Simulation summary

## Cs2CuIrCl6 (space group Fm-3m)
MACE-MPA-0 (machine-learned potential) results
formation energy: -1.1 eV per atom

## CoPt3 (space group P4/nmm, no. 129)
r²SCAN+rVV10 results
remark: doubtful
largest spin moment on one atom: 2.056 μB
experiment: CoPt3 (Cu3Au type, Pm-3m): ordered moment 1.64 μB (for Co, atomically ordered)

## Mn6NiAl (space group Pm-3, no. 200)
GGA-PBEsol results
magnetic moment: 0.2 μB per atom

## Tl3AsS3 (space group R3m), +1.6% biaxial strain in the (0001) plane, other dimensions held
GGA-PBEsol results
lowest optical phonon at the zone centre (negative if imaginary): 21.24 cm⁻¹

## ZrSnTe10 (space group Amm2, no. 38), at 6 GPa
DFT-LDA results
density of states within about 0.4 eV of the Fermi level: 0.409 states/eV per atom

## Fe5CoPd6 (space group Immm, no. 71)
r2SCAN meta-GGA results
formation energy: -0.1 eV per atom

## wurtzite cadmium sulphide (space group P63mc, no. 186), +1% biaxial strain in the (10-10) plane
Stillinger-Weber (force field) results
volume: 25 Å³ per atom
experiment: unstrained CdS (P63mc): volume 25.12 Å³/atom (diffraction)

## Cs3InBr6 (space group Fm-3m, no. 225), on the lattice of Cs3BiBr6
r2SCAN meta-GGA results
calculated band gap: 3.2 eV

## TiReS3Se (space group R3m, no. 160)
r²SCAN+D3(BJ) results
volume: 19 Å³ per atom

## TiPt7 (space group P-6m2)
PET-OMat-S (machine-learned potential) results
remark: without LO-TO splitting
highest zone-center phonon: 199 cm⁻¹

## B4N2PAs (space group Cm, no. 8), on the lattice of B4N2PSb
HSE06 hybrid DFT results
calculated band gap: 0.0 eV

## C2H2N4O12 (space group P21/c, no. 14), -1.2% biaxial strain in the (010) plane
r²SCAN+D3(BJ) results
hole mass (harmonic mean over directions): 3.544 m_e
energy relative to the unstrained cell: 0.227 meV/atom
mean in-plane stress, positive in tension: -0.279 GPa

## SnPt2S3Se3 (space group P3m1), -2.4% biaxial strain in the (0001) plane, other dimensions held
GW (G0W0 from PBEsol) results
calculated band gap: 1.0 eV

## PbCd2ZnSe4 (space group Cm, no. 8), -0.8% biaxial strain in the (010) plane
GGA-PBEsol results
energy relative to the unstrained cell: 0.850 meV/atom
mean in-plane stress, positive in tension: -0.529 GPa

## TiIr (space group Pmma, no. 51)
GGA-PBEsol results
reflectance at 589 nm: 57.27 %
refractive index at 193 nm: 1.076

## CaLaMg (space group I4mm, no. 107)
SevenNet-l3i5 (machine-learned potential) results
shear modulus (Hill average): 10.11 GPa
Young's modulus (Hill average): 26.93 GPa
elastic constant C11: 33.67 GPa
elastic constant C12: 20.24 GPa
elastic constant C13: 23.94 GPa
elastic constant C33: 40.18 GPa